First-principles data

Formula & Space group & System & experiment & Method & Remark & Result \\
\hline
GeSb$_{2}$Se$_{4}$ & - & 2D sheet & - & HSE06@PBE & - & calculated minimum vertical band gap 0.758 eV \\
PbSn$_{9}$ & C2 & - & - & r²SCAN & doubtful: it includes the strain energy of another functional's geometry & enthalpy of formation 0.12 eV atom⁻¹ \\
Ce$_{2}$ZrO$_{6}$ & P$\bar{3}$m1 & - & - & GGA-PBE & - & calculated minimum vertical band gap 1.998 eV \\
NiAl$_{5}$ & P4/mmm & - & - & GGA-PBE & - & out-of-plane (c-axis) ρλ product 11.03 10⁻¹⁶ Ω m² \\
CrPSe4 & - & sheet & - & rSCAN & - & maximum atom-resolved spin moment 3.025 μB \\
K$_{4}$BiNbCl$_{12}$ & R$\bar{3}$m & - & - & GGA-PBEsol & doubtful & harmonic average of the effective mass of holes over crystal directions 2.506 m0 \\
ordered AlP$_{0.25}$As$_{0.75}$ & P3m1 & - & - & SevenNet-0 (machine-learned potential) & - & elastic stiffness constant C$_{44}$ 31.48 GPa; Poisson's ratio (Hill) 0.296; Vickers hardness predicted by an empirical model 5.260 GPa; v$_{L}$ (polycrystal) 6.029 km/s; polycrystalline transverse sound velocity 3.248 km/s; θ$_{D}$^el 380.4 K \\
GeSi$_{2}$N$_{4}$ & Pm & +1% [010] uniaxial strain & - & LDA & - & strain energy E$_{s}$ 1.306 meV per atom; uniaxial stress σ (positive in tension) 4.358 GPa \\
CoIr$_{3}$ & Pmmm & with the lattice vectors of CoCu$_{3}$ & - & GGA-PBE & - & N(E) within ~0.2 eV of E$_{F}$ 0.998 states/eV per atom \\
ordered GaSe$_{0.25}$S$_{0.75}$ & P3m1 & ε$_{biax}$ = +1.5% in the (0001) plane & - & HSE06@PBE & - & calculated minimum vertical band gap 1.852 eV \\
GeZrO$_{4}$ & P2$_{1}$/c & - & - & LAK & doubtful: it includes the strain energy of another functional's geometry & enthalpy of formation -2.76 eV atom⁻¹ \\
B3NSb2 & P3m1 & - & - & GGA-PBE & - & volume per atom 14.6 Å³ per atom \\
HfTiNb$_{2}$N$_{4}$ & P2/m & -1% [001] uniaxial strain & - & LAK & - & volume per atom 10.9 Å³ per atom \\
alpha-silicon nitride & - & ε$_{biax}$ = -0.5% in the (0001) plane & unstrained Si3N4 (P31c): volume 10.49 Å³/atom (diffraction) & GGA-PBEsol & - & volume per atom 10.5 Å³ per atom \\
wurtzite AlP & P63mc & +2% biaxial strain in the (0001) plane, other dimensions held & - & revPBE+D3(BJ) & - & strain energy E$_{s}$ 10.58 meV per atom; half-trace of the in-plane stress tensor (compression negative) 4.154 GPa \\
nickel monophosphide (NiP) & P6$_{3}$/mmc & - & - & GGA-PBE & - & N(E) within ~0.2 eV of E$_{F}$ 0.460 states/eV per atom; Fermi velocity averaged over the Fermi surface 5.551 10⁵ m/s \\
Zr$_{5}$AsPTe$_{4}$ & R3m & - & - & LDA & - & N(E) within ~0.4 eV of E$_{F}$ 0.334 states/eV per atom \\
Nb$_{2}$CuAl & Pmmm & ε$_{biax}$ = +0.5% in the (001) plane & - & LDA & - & N(E) within ~0.2 eV of E$_{F}$ 0.681 states/eV per atom \\
ordered Ge$_{0.25}$Si$_{0.75}$O$_{2}$ & C2/m & ε$_{biax}$ = -1% in the (100) plane & - & PET-MAD-S 1.6 (machine-learned potential) & - & volume per atom 8.1 Å³ per atom \\
ordered AlP$_{0.5}$As$_{0.5}$ & R3m & with the lattice vectors of Ga$_{2}$PAs & - & PBE+SOC & - & calculated minimum vertical band gap 2.181 eV \\
AgBiO2 & R-3m & - & - & B3LYP+SOC & - & calculated energy band gap 1.93 eV \\
tungsten ditelluride (WTe$_{2}$) & - & 2D sheet, +1.6% in-plane uniaxial strain perpendicular to the shortest lattice vector, other dimensions fixed & - & HSE06@PBE & - & calculated minimum vertical band gap 1.552 eV \\
chalcopyrite copper gallium diselenide & I$\bar{4}$2d & +2% [110] uniaxial strain & unstrained CuGaSe2 (I-42d): volume 21.76 Å³/atom (293 K, diffraction) & CHGNet 0.3.0 (machine-learned potential) & - & volume per atom 22.6 Å³ per atom \\
TiTaCo2Al8 & Imm2 & - & - & GGA-PBEsol & - & total magnetic moment per atom 0.06 μB per atom \\
Ti$_{3}$Ni$_{3}$Al$_{2}$ & Pm & -1% [001] uniaxial strain & - & GGA-PBEsol & - & maximum first-shell bond length around titanium 3.113 Å; average lateral strain 0.279 % \\
GaAlN2 & P3m1 & +1.5% uniaxial strain along [1-100], other dimensions held & - & GGA-PBEsol & - & min. optical phonon freq. at Γ (imag. as negative) 181.8 cm^-1 \\
Pb$_{2}$SiC & Cm & - & - & PET-OMAD-S (machine-learned potential) & - & Voigt–Reuss–Hill shear modulus 14.88 GPa; E$_{Hill}$ 40.99 GPa; Poisson's ratio (Hill) 0.377; v$_{L}$ (polycrystal) 2.919 km/s; polycrystalline transverse sound velocity 1.298 km/s; θ$_{D}$^el 157.2 K \\
Ba2MnCrO6 & P4/mmm & - & - & GGA-PBEsol & not the ground state & calculated density 6.766 g cm⁻³; nearest-neighbor distance averaged over all atoms 2.095 Å; lattice parameter a 3.876 Å; c lattice constant 7.801 Å; mean distance d$_{avg}$ of the 6 nearest atoms from the Cr site 1.936 Å \\
magnesium orthogermanate (Mg$_{2}$GeO$_{4}$) & Fd$\bar{3}$m & - & highest zone-centre phonon 777 cm⁻¹ (powder, Raman) & GGA-PBEsol & without LO-TO splitting & highest phonon wavenumber at q = 0 (without LO–TO splitting) 744 cm^-1 \\
zinc chloride (ZnCl$_{2}$) & R$\bar{3}$m & under 1.5 GPa pressure & - & HSE06@PBE & - & calculated energy band gap 5.69 eV \\
In$_{2}$AlPAs$_{2}$ & Cm & under 4 GPa pressure & - & GGA-PBE & - & volume per atom 24.8 Å³ per atom \\
CrRe & Pm-3m & at 16 GPa & - & GGA-PBEsol & - & N(E) within ~0.2 eV of E$_{F}$ 1.085 states/eV per atom; Fermi velocity averaged over the Fermi surface 4.857 10⁵ m/s \\